Calculated properties

Pt3SeS5, ultrathin sheet, biaxial in-plane strain ε = +2.25%
functional: RPBE
remark: doubtful
electron affinity: 4.42 eV

orthorhombic InCrO3 in Pna21, +1.6% (100) biaxial strain
functional: PBE
volume: 11.1 Å³/atom

tetragonal ZnSnSb2 in I-42d
functional: r²SCAN
lattice constant a: 6.311 Å
lattice constant c: 12.67 Å
density: 5.628 g/cm³
mean distance to the nearest neighbour: 2.692 Å
shortest distance from Zn to its first shell of neighbours: 2.645 Å
longest distance from Zn to its first shell of neighbours: 2.645 Å
experimental value: a = 6.284, c = 12.556 Å (295 K, powder XRD), density 5.752 g/cm³ (chalcopyrite, X-ray)

tetragonal Si2GeC in P-4m2, ε_[110] = +1.6%, uniaxial
functional: LDA
volume: 14.9 Å³/atom

monoclinic Sc2AlN3 in Cm
functional: revPBE
mean electron mass: 0.59 m_e

baddeleyite-type HfO2
functional: SevenNet-l3i5 (machine-learned potential)
volume: 11.7 Å³/atom
experimental value: volume 11.53 Å³/atom (diffraction)

Sr2HfRuO6 in P4/mmm
functional: PBE
remark: doubtful
spin polarisation near the Fermi level: -45.58 %
largest spin moment on one atom: 1.413 μB

rhombohedral Bi, applied [0001]–[11-20] shear of +1.5%
functional: WC
calculated band gap: 0.00 eV
experimental value: unstrained Bi (R-3m): smallest direct gap 0.01 eV (semimetal, gap at L point, approximate)

wurtzite GaN in P63mc
functional: MACE-MPA-0+D3(BJ) (machine-learned potential)
energy of formation: -0.64 eV/atom
experimental value: formation enthalpy -160 kJ/mol (298 K, thermochemical tables)

orthorhombic ZrNiSi2 in Pmn21, +1.6% (001) biaxial strain
functional: PBE
lattice constant a: 3.939 Å
lattice constant b: 5.807 Å
lattice constant c: 5.163 Å
density: 5.795 g/cm³
mean distance to the nearest neighbour: 2.487 Å
shortest distance from Si to its first shell of neighbours: 2.401 Å

WMoN2Br2 in P-6m2, at 5 GPa
functional: PBE
density of states within about 0.2 eV of the Fermi level: 0.643 states/eV per atom

orthorhombic MgSnO2 in Imma, ε_[010] = -1.2%, uniaxial
functional: PET-OMAD-S+D3(BJ) (machine-learned potential)
volume: 15.2 Å³/atom

SnGeSi6 in P1, P1 order with 67% unlike pairs
functional: PET-OMat-S (machine-learned potential)
energy relative to the Cm order: -1.011 meV/atom

tetragonal HfVTi2O8 in P422
functional: PBEsol
net moment: 0.08 μB/atom

tetragonal Li4SrTe2Br2 in P4/mmm
functional: r²SCAN
energy of formation: -1.49 eV/atom

rhombohedral Mg2LaTaO6 in R-3, -2% (0001) biaxial strain
functional: PBEsol
strain normal to the (0001) plane: 1.479 %